intermetallic Zn4Pd6SnPb (C2/m), keeping the Mg4Pd6SnPb lattice by rev-vdW-DF2 => near-Fermi-level density of states (DOS, window half-width ≈ 0.4 eV) 0.417 states/eV per atom
magnesium cadmium zinc selenide MgCd3Zn2Se6 (Cm) by DFT-r2SCAN => formation energy -0.88 eV per atom
Mn2Ge (P63/mmc), -2% uniaxial strain along [0001] by DFT-PBEsol => near-Fermi-level density of states (DOS, window half-width ≈ 0.2 eV) 0.979 states/eV per atom, spin polarization near EF -14.01 %, largest on-site spin moment 2.053 Bohr magnetons, E(ε) − E(0) 5.629 meV atom⁻¹, axial stress under uniaxial loading (tensile positive) -7.185 GPa
double perovskite Ba2CoWO6 by DFT-HSE06 => largest on-site spin moment 2.723 Bohr magnetons [expt.: ordered moment = 2 μB (cubic double perovskite, rock-salt ordered, powder, for Co, 2 K, neutron diffraction)]
Hg3Be2S5 (R3m), -1% uniaxial strain along [0001] by PET-OMat-S (machine-learned potential) => E(ε) − E(0) 0.782 meV atom⁻¹, axial stress under uniaxial loading (tensile positive) -1.120 GPa
γ-cesium lead iodide (Pnma) by DFT (LDA) => calculated band-gap energy 2.33 eV
Y4Ir3Au (P4/mmm), at 3 GPa by PET-OMat-S (machine-learned potential) => V/N 20.4 Å3/atom
cadmium tin sulfide Cd2SnS3 (C2/m), ordered C2/m structure by DFT-PBEsol => V/N 21.0 Å3/atom
brownmillerite Sr2In2O5 (Ima2), biaxial ε∥ = +0.8%, (100) plane by SevenNet-l3i5 (machine-learned potential) => V/N 16.3 Å3/atom [expt.: unstrained Sr2In2O5 (Ima2): volume = 15.46 Å³/atom (diffraction)]
intermetallic Pt5Ni7 (C222) by MACE-MPA-0 (machine-learned potential) => formation energy -0.04 eV per atom
Cu2GeTe3 (copper germanium telluride) (Cc) by DFT-PBEsol => V/N 26.2 Å3/atom
chlorothiazide form I (C7H6ClN3O4S2) by HSE06+D3 (remark: doubtful) => reciprocal of the direction-averaged inverse hole effective mass 5.756 m0
Zn4TeSSe2 (Pm), ordering with Pm symmetry, 46% of pairs unlike by PET-OMat-S (machine-learned potential) => E − E(Pm order, 62% unlike pairs) -4.236 meV atom⁻¹
K2CuAuI6 (I4/mmm) by AM05 (remark: doubtful: the result may have an error that comes from the set-up or the analysis) => R(589 nm) 12.72 %
intermetallic Co4AuSn5 (P4/mmm), keeping the Co4AuGa5 lattice by DFT-r2SCAN => nearest-neighbor distance averaged over all atoms 2.518 Å, average distance from the Sn site to its first coordination shell 2.494 Å
lanthanum molybdenum oxide La6MoO12 (R-3) by DFT-HSE06 => calculated band-gap energy 3.70 eV